Simulation summary

Ti2FeCoO6 in R3
functional: rSCAN
highest spin moment of any atom: 3.817 Bohr magnetons

CsNa2BO3(100) surface in Pmmn, orthorhombic, film 8.8 angstroms in thickness
functional: SevenNet-l3i5+D3(BJ) (machine-learned potential)
surface formation energy: 0.91 J/m^2

KYS2 in R-3m, (11-20) surface, 8.1 Å film
functional: DFT-r2SCAN
calculated Eg: 2.90 eV
measured: KYS2 (R-3m): band gap = 4.01 eV (doped, band edge in photoluminescence excitation)

WGeSi in I4mm, tetragonal, W-site Hf, substituted fraction x = 1/9
functional: DFT-PBEsol
energy of substitution: -0.50 eV

NiCu(110) surface in Pm-3m, cubic, film 11.8 angstroms in thickness
functional: PET-OMat-S (machine-learned potential)
surface formation energy: 1.83 J/m^2

K3NaCr2O8 in P-3m1, trigonal, K-site Rb (14-fold site), substituted fraction x = 1/6
functional: DFT-PBE
energy of substitution: 0.08 eV

HfZrNbN3 in C2, monoclinic, N-site C (site 1 of 3), substituted fraction x = 1/15
functional: DFT-PBE
energy of substitution: 1.22 eV

Sn3PbI8 in P-3m1, trigonal
functional: PBE+D3(BJ)
electron effective mass m*: 0.31 mₑ

Ti4CN3(110) surface in P4/mmm, tetragonal, film 4.3 angstroms in thickness
functional: DFT-PBE
surface formation energy: 1.43 J/m^2

TaP in P-6m2, (11-20) surface, 6.6 Å film
functional: DFT-PBEsol
average nearest-neighbor distance: 2.463 Å
film thickness (nucleus to nucleus): 5.103 Å
closest atom–atom distance: 2.440 Å

Y2ScGaN4(11-20) surface in R3m, rhombohedral, film 8.2 angstroms in thickness
functional: DFT-r2SCAN
surface formation energy: 2.10 J/m^2

CdZn2S2Se(100) surface in Imm2, orthorhombic, film 7.9 angstroms in thickness
functional: HSE06@PBE
electron affinity χ: 3.63 eV

CoNi3Si8 in P4/mmm, tetragonal
functional: DFT (LDA)
density of states within about 0.4 eV of the Fermi energy: 0.197 states/eV per atom

ZnSiN2 in R3m, rhombohedral
functional: DFT (LDA)
bulk modulus B: 198 GPa

WSeTe, Se-site P in a sheet, substituted fraction x = 1/12
functional: MACE-MPA-0 (machine-learned potential)
energy of substitution: 0.41 eV

Ta3NbSi4C8 in P3m1, trigonal
functional: DFT-r2SCAN
cell parameter a: 3.212 Å
unit cell dimension c: 21.93 Å